Calculated properties

With GW (G0W0@PBE), we obtain for AlBN2 (P3m1, No. 156) ([11-20] axis strained uniaxially by -2%) a calculated E_g of 5.40 eV.
With r2SCAN+rVV10, we obtain for Cr2PAs (P-6m2, No. 187) a calculated E_g of 0.00 eV.
With B3LYP, we obtain for Bi2Te3 (R-3m) a calculated E_g of 0.91 eV. Experiment gives it a band gap of 0.15 eV (rhombohedral tetradymite, spectroscopy).
With LAK, we obtain for Ni3AgIn6 (P3m1, No. 156) ((11-20) biaxial strain, ε = -3.6%) a calculated E_g of 0.00 eV.
Calculations on GeO2 (C2/c, No. 15) with PBEsol yield a calculated E_g of 3.56 eV. In the lab, GeO2 (rutile, P42/mnm) shows a band gap of 4.68 eV.
Calculations on InAlPSb (Pmm2, No. 25) with LDA yield a calculated E_g of 0.29 eV.
With HSE06, we obtain for CdMgSSe (P3m1) a calculated E_g of 2.17 eV.
Calculations on In4AlP5 (Cm, No. 8) with PBEsol+D3(BJ) yield a calculated E_g of 1.16 eV. In experiments on Al0.2In0.8P (P63mc), the band gap is 1.8 eV (nanostructure, 300 K, broad cathodoluminescence peak assigned to the shell).